DFT results

Compound & Symmetry & System & Functional & Remark & Result & expt. \\
\hline
Al2SnO4 & Ama2 & - & HSEsol & - & theoretical least direct gap 4.60 eV; density 4.09 g/cm³; energy above competing phases 120 meV/atom & - \\
La2Ir3Ge5 & Ibam & (010) surface & DFT-r2SCAN & on (010), O next to La, H to Ir & energy of H2O's fragments side by side in r2SCAN -0.86 eV & - \\
cubic lead hafnium oxide & Pm-3m, no. 221 & - & DFT-HSE06 & - & theoretical least direct gap 3.50 eV; theoretical band gap with spin-orbit coupling 3.12 eV; density 10.21 g/cm³; energy above competing phases 79 meV/atom & PbHfO3 (perovskite, Pbam): band gap = 3.4 eV (optical measurement) \\
orthorhombic uranium tetraaluminide & Imma, no. 74 & (100) slab & DFT-r2SCAN & - & surface energy 1.35 J/m² & - \\
tetragonal YZnAsO & P4/nmm, no. 129 & - & r²SCAN, without spin-orbit coupling, at 300 K & - & density-of-states mass of the electrons 1.63 mₑ; density-of-states mass of the holes 2.82 mₑ & - \\
orthorhombic Sb2TeS5 & Cmcm, no. 63 & scheme: MBD-FI, parts: layers & HSE06 without dispersion (on r²SCAN+rVV10's structures) & - & exfoliation energy in HSE06 without a dispersion term 5.1 meV/Å² & - \\
monoclinic Sc2Hf2N3 & C2/m, no. 12 & (201) slab & DFT-r2SCAN & - & surface energy 1.97 J/m² & - \\
orthorhombic La2ZnO4 & Pnma, no. 62 & - & DFT-HSE06 & - & theoretical least direct gap 4.40 eV & - \\
Ruddlesden-Popper Sr2ZrO4 & I4/mmm, no. 139 & - & DFT-r2SCAN & - & shear modulus 73 GPa; Young's modulus 184 GPa & - \\
tetragonal barium manganese arsenide & I4/mmm, no. 139 & (001) slab & DFT-r2SCAN & - & ionization potential 1.44 eV & - \\
Ba8Sr7Bi8In8TiO48 & P1 & (100) surface & DFT-r2SCAN & may be polar & surface energy 1.15 J/m² & - \\
cubic HfRh31 & Pm-3m, no. 221 & - & DFT-r2SCAN & - & energy of formation -0.08 eV per atom & - \\
Sn3Te2Se & P-3m1 & - & r²SCAN+rVV10 & - & volume 29.9 Å³ per atom & - \\
CaPdBi & Pnma & - & r²SCAN+rVV10 & - & energy of formation -0.82 eV per atom & - \\
tetragonal Zn4BeS5 & I-4, no. 82 & - & DFT-HSE06 & - & volume 18.7 Å³ per atom & - \\
cubic Sc3SnB & Pm-3m, no. 221 & (310) slab & DFT-PBEsol & - & work function 3.38 eV & - \\